Calculated properties

alpha-Fe by DFT-PBE => net magnetization 2.19 μB/atom [observed: saturation moment per atom 2.2 μB (bcc)]
cubic VN (space group Fm$\bar{3}$m), with the lattice vectors of NbN by DFT (LDA) => net magnetization 0.26 μB/atom
cubic RuCoNiAl (space group F$\bar{4}$3m) by DFT-PBE => net magnetization 0.51 μB/atom
cubic NiFe (space group Pm$\bar{3}$m) by r2SCAN+rVV10 => net magnetization 1.87 μB/atom [observed: Fe0.5Ni0.5 (alloy, Fm-3m): saturation moment per atom 1.65 μB (magnetisation)]
CoSb (space group P63/mmc), on the lattice of CoAs by AM05 => net magnetization 0.00 μB/atom
hexagonal AgMnO$_2$ (space group P6$_3$/mmc) by DFT-PBE (remark: not the ground state) => net magnetization 1.00 μB/atom
monoclinic Na$_2$Cr$_2$SnO$_6$ (space group C2/m) by DFT-r2SCAN => net magnetization 0.55 μB/atom
tetragonal NaMn$_2$InTe$_4$ (space group I$\bar{4}$2m), uniaxially strained by +4.5% along [110] by DFT-PBEsol => net magnetization 0.00 μB/atom